θ-Al2Cu [I4/mcm], Sb substituting for Al, 25% Sb by TM -> DOS near EF (about ±0.4 eV) 0.316 states/eV per atom
SnAu3Mg2Sr3 [Amm2, no. 38], (110)-oriented surface, t_film = 8.2 Å by r2SCAN+D3(BJ)+SOC -> calculated band-gap energy 0.00 eV
MoSSe [Pnnm, no. 58], point defect As(Se), 1/8 substitution by DFT-LDA -> calculated max. energy gap near EF 0.545 eV, calculated energy of the lowest unoccupied state relative to the highest occupied state 0.000 eV; vs observed: MoSSe (P3m1): band gap = 1.96 eV (film, 1 layer, 13 K, scanning tunnelling spectroscopy)
lithium niobite (NbLiO2), point defect Mg(Nb), 1/8 substitution by r2SCAN meta-GGA -> substitution energy 1.92 eV
TlGeSbBr6 [P312, no. 149] by GW (G0W0@r2SCAN) -> calculated max. energy gap near EF 3.131 eV, calculated energy of the lowest unoccupied state relative to the highest occupied state 3.131 eV
AgMgRbTe2 [I-4m2, no. 119], (100)-oriented surface, t_film = 11.2 Å by r2SCAN meta-GGA -> VBM depth below vacuum 3.97 eV
YZr2Ga9 [P4/mmm], neutral C interstitial, 24-atom cell by GGA-PBEsol -> DOS near EF (about ±0.4 eV) 0.370 states/eV per atom
Zr2HfS3Te3 [P1, no. 1], point defect Se(S) (next to 2 Hf and 1 Zr), 1/12 substitution by rVV10 -> a-axis length 3.821 Å, lattice parameter b 6.528 Å, unit-cell edge length c 10.15 Å, mean dopant–neighbour distance over the 3 closest atoms 2.704 Å, relative change in volume per atom 0.380 %